Computed values

With LDA, we obtain for SiBiTe₃ (P-31m, #162) an electron effective mass of 0.18 m_0.
Calculations on ZnAt₂ (P4₂/nmc, #137) with LDA (remark: without LO-TO splitting) yield a top zone-centre optical mode of 203 cm⁻¹.
Calculations on CoSi₂ (cobalt disilicide) (I4/mcm, #140) with PBEsol+DMFT yield a maximum dynamically screened moment of a d shell in the paramagnetic state of 0.069 μB, a largest instantaneous d-electron local moment of 1.320 μB and a quasiparticle mass renormalisation of 1.153.
Calculations on PdRh₂Pt (I-4m2, #119) with SevenNet-l3i5 (machine-learned potential) yield a G_H of 70.99 GPa, a Young's modulus (Voigt–Reuss–Hill average) of 193.3 GPa, an elastic stiffness constant C11 of 287.2 GPa, an elastic stiffness constant C12 of 200.0 GPa, an elastic stiffness constant C13 of 206.2 GPa and an elastic stiffness constant C33 of 294.0 GPa.
With HSE06+D3(BJ), we obtain for MgNbVO₂F₈ (Cm, #8) (under uniaxial strain of +2.4% in the [100] direction) a softest optical mode frequency at q = 0 (negative if unstable) of 52.07 cm⁻¹.
With PBEsol, we obtain for SbGa₃P₄ (P3m1, #156) an E_form of -0.13 eV per atom.
With LDA+U, we obtain for Mg4ZnS3Se2 (R3m) an atomic volume of 22.4 A^3/atom.
Calculations on NbMo (Fd-3m, #227) with r2SCAN yield a near-Fermi-level density of states (DOS, window half-width ≈ 0.2 eV) of 0.630 states/eV per atom, a mean magnitude of the group velocity on the Fermi surface of 7.800 10⁵ m/s, a polarization-averaged intraband plasma energy of 8.296 eV and a ρ × λ (directional average) of 6.443 10⁻¹⁶ Ω m².
With r2SCAN, we obtain for Li₅Pd (P-62m, #189) (using the Mg₅Pd cell parameters) a theoretical E_gap of 0.00 eV.
With LDA, we obtain for InS (Fmm2) (remark: without LO-TO splitting) a top zone-centre optical mode of 299 cm⁻¹. In experiments on InS (Pnnm), the highest zone-centre phonon is 317.6 cm⁻¹ (single crystal, 300 K, Raman scattering).
With r2SCAN, we obtain for HfRhNiCu (Pmmm, #47) (biaxial ε_∥ = +1.6%, (001) plane) (remark: doubtful) a strain energy per atom of 6.551 meV atom⁻¹.
With r2SCAN, we obtain for CsIn2 (Imma) a near-Fermi-level density of states (DOS, window half-width ≈ 0.2 eV) of 0.766 states/eV per atom.
Calculations on Hf₄RhIn (P4/mmm, #123) with PBEsol+DMFT yield a maximum dynamically screened moment of a d shell in the paramagnetic state of 0.068 μB, a largest instantaneous d-electron local moment of 1.224 μB and a quasiparticle mass renormalisation of 1.019.
With PET-OMat-S (machine-learned potential), we obtain for CaSnSSe (Pmm2, #25) a G_H of 24.55 GPa, a Young's modulus (Voigt–Reuss–Hill average) of 61.72 GPa, a Hill-averaged Poisson ratio of 0.257, a longitudinal wave velocity of the polycrystalline aggregate of 4.184 km/s, a transverse sound velocity v_t of the polycrystalline aggregate of 2.393 km/s and a θ_D^el of 266.8 K.
With r2SCAN, we obtain for Hf₂Si (dihafnium silicide) (P6₃/mmc, #194) an electrical resistivity at 300 K of 32.6 micro-ohm cm.
With PBEsol, we obtain for B19 MoRh a near-Fermi-level density of states (DOS, window half-width ≈ 0.2 eV) of 0.771 states/eV per atom and a mean magnitude of the group velocity on the Fermi surface of 5.169 10⁵ m/s.
With r2SCAN+D3(BJ), we obtain for BiSb₃S₄TeSe (Cm, #8) a mean nearest-neighbour (NN) distance of tellurium for a coordination number of 3 of 2.950 angstrom and a mean nearest-neighbour (NN) distance of selenium for a coordination number of 3 of 2.777 angstrom.
Calculations on Ba2Mg3CdSb4 (C222) with MACE-MPA-0 (machine-learned potential) yield a bulk modulus B_0 of 28 GPa.
Calculations on Cu2TlAlSe2S2 (P1) with HSE06 yield an atomic volume of 22.1 A^3/atom.
Calculations on SrMgAgBi (F-43m, #216) with LDA (remark: doubtful) yield a near-Fermi-level density of states (DOS, window half-width ≈ 0.2 eV) of 0.127 states/eV per atom.
Calculations on ScVO₄ (scandium orthovanadate) (Cmcm, #63) with HSE06 yield a theoretical E_g (direct) of 4.639 eV. As measured, ScVO4 (I41/amd) has an optical gap of 3.49 eV (77 K, lowest band of the luminescence excitation spectrum).
Calculations on AgAlGeSeS3 (P1) with WC yield an atomic volume of 22.3 A^3/atom.
Calculations on Ga2AlN3 (P3m1) (+3% uniaxial strain along [0001]) with r2SCAN yield a length of lattice vector a of 3.139 angstrom, a c-axis length of 7.958 angstrom, a volumetric mass density of 5.096 g/cm³, a mean distance to the closest neighbouring atom of 1.933 angstrom, a shortest Ga–neighbor distance in the first coordination shell of 1.947 angstrom and a first-shell Ga bond distance (max.) of 2.001 angstrom.
Calculations on ZrRuAuZn (I-4m2) with WC yield a near-Fermi-level density of states (DOS, window half-width ≈ 0.2 eV) of 0.402 states/eV per atom and a mean magnitude of the group velocity on the Fermi surface of 5.492 10⁵ m/s.
Calculations on LaCuSb₂ (P4/nmm, #129) with PBEsol yield an atomic volume of 24.0 A^3/atom.
Calculations on GaAl₂BAs₄ (Amm2, #38) with B1WC yield a theoretical E_gap of 1.21 eV.
With sX-LDA, we obtain for YSi₂NbO₈ (I-4m2, #119) a theoretical E_gap of 4.10 eV.
Calculations on ScSi (scandium monosilicide) (Pnma, #62) with r2SCAN yield an atomic volume of 18.1 A^3/atom.
Calculations on theta-aluminum(III) oxide (C2/m, #12) (at a pressure of 4.5 GPa) with HSE06+BSE yield an index of refraction at 589 nm (excitons included) of 1.788. Measurements on Al2O3 (phase not stated) at ambient pressure find a refractive index of 1.76 (at 500 nm, bulk).
Calculations on V₂Ag₃Zn (P4/mmm, #123) with PBEsol (remark: not the ground state; doubtful) yield a near-Fermi-level density of states (DOS, window half-width ≈ 0.2 eV) of 1.090 states/eV per atom, a polarization-averaged intraband plasma energy of 5.276 eV, a basal-plane Drude plasma energy ħω_p of 5.879 eV, a ħω_p,c of 3.790 eV, a ρ × λ (directional average) of 7.201 10⁻¹⁶ Ω m² and a resistivity–mean free path product in the basal plane of 5.931 10⁻¹⁶ Ω m².
Calculations on Sn2Cd2STe2Se (Pm) (on the lattice of Sn2Ge2STe2Se) with r2SCAN yield a near-Fermi-level density of states (DOS, window half-width ≈ 0.2 eV) of 0.091 states/eV per atom.
With BEEF-vdW, we obtain for MgCdS₂ (P3m1, #156) (under uniaxial strain of -2% in the [1-100] direction) an atomic volume of 24.7 A^3/atom.